MgCoO2 in P4/mmm by rigid-ion Morse (force field) -> volume 10.7 Å³ per atom
WMoS4, sheet by PBE0 -> electron affinity 3.69 eV
TaNbCo4 in F-43m, no spin by PBE -> density of states within about 0.2 eV of the Fermi level 1.542 states/eV per atom
CaWO3 in Pm-3m, 2 GPa by r2SCAN -> volume 12.2 Å³ per atom
CdNi3O4 in Pm-3m by TPSS -> density of states within about 0.2 eV of the Fermi level 0.175 states/eV per atom, spin polarisation near the Fermi level -72.53 %, largest spin moment on one atom 1.634 μB
Nb2C in P-3m1 by PBEsol -> lattice constant a 3.108 Å, lattice constant c 4.947 Å, density 7.938 g/cm³, mean distance to the nearest neighbour 2.180 Å, shortest distance from Nb to its first shell of neighbours 2.180 Å, longest distance from Nb to its first shell of neighbours 2.180 Å [measured: a = 3.122, c = 4.964 Å (Mo2C type), density 7.85 g/cm³ (Mo2C type, x-ray)]
indium(I) bromide (InBr) in Cmcm, +2% strain along the [100] axis, no transverse cell relaxation by GW (G0W0@PBE) -> computed band gap 1.94 eV [measured: InBr (Cmcm): band gap 2.13 eV (an indirect exciton gap, at 2 K, by wavelength-modulated absorption, on a single crystal)]
RbFeGaF6 in Imma by PBE+U -> lattice constant a 7.283 Å, lattice constant b 7.528 Å, lattice constant c 10.52 Å
ordered Hg0.5Cd0.5Se in P3m1, strained +3% in shear between [1-100] and [0001] by PET-OMAD-S+D3(BJ) (machine-learned potential) -> lowest optical phonon at the zone centre (negative if imaginary) 18.75 cm⁻¹
MnNi3Al2 in P4/mmm, -2.25% [100] uniaxial strain by PBEsol -> density of states within about 0.2 eV of the Fermi level 0.542 states/eV per atom, spin polarisation near the Fermi level -18.58 %, largest spin moment on one atom 3.397 μB, energy relative to the unstrained cell 1.628 meV/atom, uniaxial stress, positive in tension -2.075 GPa
Sb2SiWO8 in Pm by rev-vdW-DF2 -> lattice constant a 5.019 Å, lattice constant b 6.966 Å, lattice constant c 5.382 Å, density 5.181 g/cm³, mean distance to the nearest neighbour 1.774 Å, β of the conventional cell 96.41 °
CsRbClI in R3m by PBE -> mean electron mass 0.39 electron masses
rock-salt lanthanum nitride by PBEsol -> energy of formation -1.42 eV per atom [measured: formation enthalpy -316.9 kJ/mol (powder, 298 K, oxide melt solution calorimetry)]
pyrite-type iron ditelluride in Pa-3 by MACE-MPA-0 (machine-learned potential) (remark: doubtful: it includes the strain energy of another functional's geometry) -> energy relative to the Pnnm structure 15.31 meV/atom
LuInO3 in P63/mmc by AM05 (remark: doubtful: it includes the strain energy of another functional's geometry) -> energy relative to the C2/m structure -21.53 meV/atom
AgCuAuSn in F-43m by PBEsol -> energy of formation 0.01 eV per atom
Fe3Cu3Sn2 in P-6m2 by PBE -> net moment 0.89 μB per atom
CaZnO2 in Cmmm by PBE -> volume 15.5 Å³ per atom
In3GaNSb3 in Pmm2 by PBEsol -> volume 27.3 Å³ per atom
Fe9CoPtPd in Pm, -0.8% [001] uniaxial strain by PBEsol -> volume 12.0 Å³ per atom
W2TiMoSe8 in Pmm2 by GFN1-xTB (tight binding) (remark: doubtful: it relaxed to a cell whose proportions differ from the given one's by over 8%) -> density of states within about 0.4 eV of the Fermi level 0.405 states/eV per atom
B2NP in P3m1 by rev-vdW-DF2 -> density of states within about 0.4 eV of the Fermi level 0.275 states/eV per atom
ordered Zr0.25Ti0.75O2 in Cm, under biaxial strain of -3% in the (100) plane by PBE -> energy relative to the unstrained cell 20.36 meV/atom, mean in-plane stress, positive in tension -8.389 GPa
BiOI, sheet, +1% uniaxial strain along a shortest lattice vector by LAK -> electron affinity 4.31 eV
TaNbO5 in Cmcm, 2 GPa by PBE (remark: doubtful) -> hole mass (harmonic mean over directions) 1.580 m_e
NbWS4 in P-6m2, +0.5% biaxial strain in the (0001) plane by PBE+D3(BJ) -> strain normal to the (0001) plane -0.098 %
Sr4In2PN in Amm2 by PET-OMAD-S (machine-learned potential) -> volume 29.0 Å³ per atom
SiSn in P63mc by LAK -> energy relative to the I-4m2 structure -495.8 meV/atom
Pd4S5F3 in Imm2 by PBE -> energy of formation -0.32 eV per atom
arsenic sulfoiodide (AsSI) in Pnma, under biaxial strain of +2% in the (001) plane by LDA -> computed band gap 1.24 eV
ordered Ba0.5Ca0.5Si2 in C222_1 by PBEsol -> longest distance from Ba to its first shell of neighbours 4.024 Å
Ba2LaIrO6 in R-3, -1.2% biaxial strain in the (0001) plane by PBE -> net moment 0.20 μB per atom